Ta24W7Fe (Fmmm) | DFT (r2SCAN) | average volume per atom 17.3 Å^3/atom
triclinic Ge8O47STe8Zn8 (P1) | r2SCANh | average volume per atom 10.9 Å^3/atom
trigonal CCl2Ti2 (P-3m1) | vdW-DF3-opt2 | average volume per atom 15.3 Å^3/atom
monoclinic Ge2HfNi3 (C2/m), no spin | DFT (r2SCAN) | average volume per atom 13.7 Å^3/atom
rhombohedral Bi16InO48Sc15 (R3) | r2SCANh | average volume per atom 13.8 Å^3/atom
hexagonal GeMnPd (P-62m) | DFT (r2SCAN) | average volume per atom 15.4 Å^3/atom [expt.: volume = 15.17 Å³/atom (diffraction)]
Y2NiAl4Ge2 (I4/mmm) | DFT (r2SCAN) | average volume per atom 18.3 Å^3/atom
monoclinic Mn2O5P (C2/c) | r2SCAN+U | average volume per atom 11.6 Å^3/atom